| Compound | Space group | System | Method | Result | experimental value |
|---|---|---|---|---|---|
| ZrBrCl | P-6m2 | temperature: 300 | Boltzmann equation in r2SCAN+rVV10 | Tr(κL)/3 at 300 K from DFT (r2SCAN) and the Boltzmann transport equation 18.02 W m-1 K-1 | - |
| Rb2Ge2Se5 | C2/c | temperature: 300 | Boltzmann equation in r2SCAN+rVV10 | Tr(κL)/3 at 300 K from DFT (r2SCAN) and the Boltzmann transport equation 0.26 W m-1 K-1; κ_lat along the lowest-conductivity axis (T = 300 K, BTE, r²SCAN) 0.21 W m-1 K-1; max/min LTC anisotropy at 300 K (DFT-r2SCAN + BTE) 1.51; mean phonon Γ/ω (r2SCAN+vdW, 300 K) 5.1 %; wave-like tunneling fraction of the lattice thermal conductivity at 300 K from r2SCAN with van der Waals corrections 57 % | - |
| Y2MgCBr4 | R-3m | temperature: 300 | Boltzmann equation in r2SCAN+rVV10 | Tr(κL)/3 at 300 K from DFT (r2SCAN) and the Boltzmann transport equation 5.13 W m-1 K-1; κ_lat along the lowest-conductivity axis (T = 300 K, BTE, r²SCAN) 0.57 W m-1 K-1; lattice thermal conductivity anisotropy κ_max/κ_min at 300 K (dispersion-corrected r2SCAN) 13.0 | - |
| BaCaNb4O8 | P-1 | temperature: 300 | Boltzmann equation in r2SCAN | Tr(κL)/3 at 300 K from DFT (r2SCAN) and the Boltzmann transport equation 13.77 W m-1 K-1; lowest directional κL at 300 K (r2SCAN) 3.54 W m-1 K-1; ratio of the largest to the smallest principal lattice thermal conductivity at 300 K calculated with r2SCAN 5.4; mean relative phonon linewidth at 300 K (r2SCAN) 0.6 %; off-diagonal fraction κOD/κL at 300 K (BTE, r2SCAN) 2 % | - |
| CaCo2PtO6 | Cmcm | temperature: 300 | Boltzmann equation in r2SCAN | Tr(κL)/3 at 300 K from DFT (r2SCAN) and the Boltzmann transport equation 24.65 W m-1 K-1; off-diagonal fraction κOD/κL at 300 K (BTE, r2SCAN) 1 % | - |
| OsPS | P21/c | temperature: 300 | Boltzmann equation in r2SCAN | Tr(κL)/3 at 300 K from DFT (r2SCAN) and the Boltzmann transport equation 42.84 W m-1 K-1; off-diagonal fraction κOD/κL at 300 K (BTE, r2SCAN) 0.0 % | - |
| Mg4ScO4N | I4/mmm | temperature: 300, grain: 20 | Boltzmann equation in r2SCAN | Tr(κL)/3 at 300 K from DFT (r2SCAN) and the Boltzmann transport equation 25.14 W m-1 K-1; κ_lat along the lowest-conductivity axis (T = 300 K, BTE, r²SCAN) 23.46 W m-1 K-1; max/min LTC anisotropy at 300 K (DFT-r2SCAN + BTE) 1.11; average frequency-normalised phonon linewidth at 300 K (Boltzmann transport, r2SCAN) 1.1 %; off-diagonal fraction κOD/κL at 300 K (BTE, r2SCAN) 3 %; κL (r2SCAN, T = 300 K, grain size 20 nm) 9.9 W m-1 K-1 | - |
| 1T-ZrS2 | - | - | Boltzmann equation in r2SCAN+rVV10 | Tr(κL)/3 at 300 K from DFT (r2SCAN) and the Boltzmann transport equation 12.27 W m-1 K-1; κ_lat along the lowest-conductivity axis (T = 300 K, BTE, r²SCAN) 3.46 W m-1 K-1; off-diagonal fraction κOD/κL at 300 K (BTE, r2SCAN) 1 %; mean phonon Γ/ω (r2SCAN+vdW, 300 K) 3.8 %; lattice thermal conductivity anisotropy κ_max/κ_min at 300 K (dispersion-corrected r2SCAN) 4.8 | thermal conductivity 2.22 W/(m K) |
| CsPtI5 | C2/m | temperature: 300 | Boltzmann equation in r2SCAN+rVV10 | Tr(κL)/3 at 300 K from DFT (r2SCAN) and the Boltzmann transport equation 0.35 W m-1 K-1 | - |
| Li2Th3As2O4 | I4/mmm | temperature: 300 | Boltzmann equation in r2SCAN | Tr(κL)/3 at 300 K from DFT (r2SCAN) and the Boltzmann transport equation 8.08 W m-1 K-1; lowest directional κL at 300 K (r2SCAN) 3.32 W m-1 K-1; ratio of the largest to the smallest principal lattice thermal conductivity at 300 K calculated with r2SCAN 3.1; mean relative phonon linewidth at 300 K (r2SCAN) 1.5 %; off-diagonal fraction κOD/κL at 300 K (BTE, r2SCAN) 3 % | - |
| zinc-blende CdSe | - | temperature: 300, grain: 50 | Boltzmann equation in r2SCAN+rVV10 | Tr(κL)/3 at 300 K from DFT (r2SCAN) and the Boltzmann transport equation 6.99 W m-1 K-1; κ_lat along the lowest-conductivity axis (T = 300 K, BTE, r²SCAN) 6.99 W m-1 K-1; max/min LTC anisotropy at 300 K (DFT-r2SCAN + BTE) 1.00; average frequency-normalised phonon linewidth at 300 K (Boltzmann transport, r2SCAN) 2.6 %; off-diagonal fraction κOD/κL at 300 K (BTE, r2SCAN) 2 %; vdW-corrected r2SCAN lattice thermal conductivity κ_lat with 50 nm grains at 300 K 2.6 W m-1 K-1 | CdSe (P63mc): thermal conductivity 9 W/(m K) (295 K) |
| SrPtRh2O6 | C2/c | - | Boltzmann equation in r2SCAN | Tr(κL)/3 at 300 K from DFT (r2SCAN) and the Boltzmann transport equation 16.67 W m-1 K-1 | - |